Calculated properties

Q: What does hybrid DFT (HSE06) give for Ag2Mg2CdTe4 (silver magnesium cadmium telluride) (space group P-3m1)?
A: The computed VBM–CBM gap is 1.13 eV.

Q: What does DD-r²SCANH with spin-orbit coupling give for CuAu-ordered CuAlSe2?
A: The computed VBM–CBM gap is 2.16 eV.
Experimentally, CuAlSe2 (I-42d) has a band gap of 2.65 eV.